{"formula": "Ga3Al2As5", "sg": "I-4m2", "xc": "SevenNet-l3i5 (machine-learned potential)", "atomic volume [Å3/atom]": 23.8}
{"formula": "Y8Ge5Te", "sg": "I-4", "case": "Bi substituting for Ge (site 1 of 2), 1 in 10", "xc": "PET-OMat-S (machine-learned potential)", "energy of substitution [eV]": 0.49}
{"formula": "trigonal Ba2 F6 Ni1 (10-10)", "sg": "P-3m1", "case": "9.9-Å-thick slab", "xc": "GGA-PBEsol", "net magnetic moment μ [μB/atom]": 0.22}
{"formula": "monoclinic Ag2CO3", "case": "substitutional platinum impurity at the silver site, 1 out of 12", "measured": "undoped Ag2CO3 (monoclinic, P21/m): band gap = 2.36 eV (powder, UV-vis diffuse reflectance)", "xc": "HSE", "remark": "doubtful", "theoretical largest E_g near the Fermi energy [eV]": 1.175}
{"formula": "La4SbSe3", "sg": "Pmmm", "xc": "TM", "average DOS within approximately ±0.4 eV of the Fermi level [states/eV per atom]": 0.575}
{"formula": "tetragonal As2 Ba1 Ge1 (110)", "sg": "I-42d", "case": "13.2-Å-thick slab", "xc": "r²SCAN", "ionization potential [eV]": 3.97}
{"formula": "tetragonal Al1 In1 Sr1 Te4 (100)", "sg": "P4/nbm", "case": "4.1-Å-thick slab", "xc": "HSE", "theoretical min. direct gap [eV]": 2.493}
{"formula": "tetragonal C1 N4 Nb8", "sg": "P4/mmm", "case": "substitutional oxygen impurity at the carbon site, 1 out of 4", "xc": "r²SCAN", "average DOS within approximately ±0.4 eV of the Fermi level [states/eV per atom]": 0.572}
{"formula": "ScNi2In", "sg": "Fm-3m", "xc": "GGA-PBEsol", "average DOS within approximately ±0.4 eV of the Fermi level [states/eV per atom]": 0.670}
{"formula": "CaThBr6", "sg": "Pmma", "xc": "rVV10", "compression modulus [GPa]": 28}
{"formula": "Pd4AuIn3", "sg": "P4/mmm", "case": "neutral In-on-Pd antisite (site 2 of 2), 32-atom cell", "xc": "r²SCAN", "average outward movement of the atoms coordinating the defect site [Å]": 0.116, "maximum displacement of a host atom from its unrelaxed position [Å]": 0.309}
{"formula": "NbW4CN4", "sg": "P3m1", "case": "B substituting for N (site 2 of 4), 1 in 16", "xc": "r2SCAN+D3(BJ)-ATM", "average DOS within approximately ±0.4 eV of the Fermi level [states/eV per atom]": 0.355}